Within DFT-HSE06, Rb₂AgNbS₄ (space group Fddd) is found to have a calculated band gap of 3.13 eV.
Within PBE disordered spins, mean field, FeGeP2 (space group I-42d) (transition: Néel) is found to have a MFA antiferromagnetic ordering temperature T_N from disordered magnetic moments of 1185 K.
Within r2SCAN+D4, NO₃Cl (space group P2₁2₁2₁) is found to have an E_f of -0.12 eV/atom.
Within DFT-r2SCAN, MgTi₂Pd₂ (space group I4/mmm) is found to have a bulk modulus of 128 GPa.
When MgSO4 (orthorhombic, Cmcm) is measured, the density is 2.96 g/cm³. When MgSO4 (phase not stated) is measured, the cohesive energy is 2708.1 kJ/mol (298.15 K, atomisation enthalpy at 298 K). Within DFT-PBE, MgSO4 (space group F-43m) is found to have a volumetric mass density of 1.64 g/cm3, a decomposition energy ΔEd (compound minus competing phases) of 24 meV/atom and a cohesive energy (E_coh) of 4.74 eV/atom.
PbLu₂O₄ (space group Cmcm) was studied in DFT-r2SCAN, where its V/N equals 14.5 Å^3/atom.
Experimentally, CoMnO3 (ilmenite, R-3) has a saturation magnetisation of 0.161 T (298 K). CoMnO3 (space group R3c) was studied in r2SCAN+U, where its site magnetic moment (max.) equals 2.71 μ_B, its magnetization equals 0.00 T and its E(lowest non-FM order) − E(FM) equals -34 meV per magnetic atom.
Within DFT-r2SCAN, Rh₂BiSb (space group Pmn2₁) is found to have a modulus of elasticity in shear of 52 GPa and a modulus of elasticity of 139 GPa.
ThReOsP₂ (space group P4/nmm) was studied in DFT-r2SCAN, where its V/N equals 16.9 Å^3/atom.
PbGeTe₂ (space group R3m) was studied in r2SCAN+rVV10, where its total magnetic moment per atom equals 0.00 Bohr magnetons per atom.
Within r2SCAN+rVV10, Ba₂CuO₂Cl (space group P6₃mc) is found to have a volumetric mass density of 4.55 g/cm3, a decomposition energy ΔEd (compound minus competing phases) of 30 meV/atom and a cohesive energy (E_coh) of 4.95 eV/atom.
Experimentally, BiI3 (R-3) has a volume of 42.23 Å³/atom (diffraction). Within r2SCAN+D4, rhombohedral BiI₃ (space group R-3) is found to have a V/N of 44.1 Å^3/atom.
Cs₂PbF₆ (space group P-3m1) was studied in G0W0 with the Bethe-Salpeter equation (from r2SCAN), where its calculated optical bandgap at the G0W0/BSE level equals 5.17 eV, its lowest direct excitonic transition energy from G₀W₀ and the Bethe–Salpeter equation equals 5.17 eV and its calculated electron–hole binding energy counted in the optical gap E_opt equals 2.34 eV.
Within DFT-r2SCAN, a neutral fluorine vacancy (V_F) in NaTlF₄ (space group I4₁/amd) is found to have a vacancy formation energy of the most electronegative element of 2.40 eV and a net magnetic moment of the vacancy supercell relative to the pristine supercell of 0.00 μ_B.
Rb₂Co₂O₅ (space group R-3m) was studied in r2SCAN+U, where its V/N equals 22.2 Å^3/atom.
YSn (space group I4₁/amd) was studied in DFT-r2SCAN, where its volumetric mass density equals 6.25 g/cm3, its decomposition energy ΔEd (compound minus competing phases) equals 17 meV/atom, its cohesive energy (E_coh) equals 4.53 eV/atom and its D(EF) equals 0.76 per eV per atom.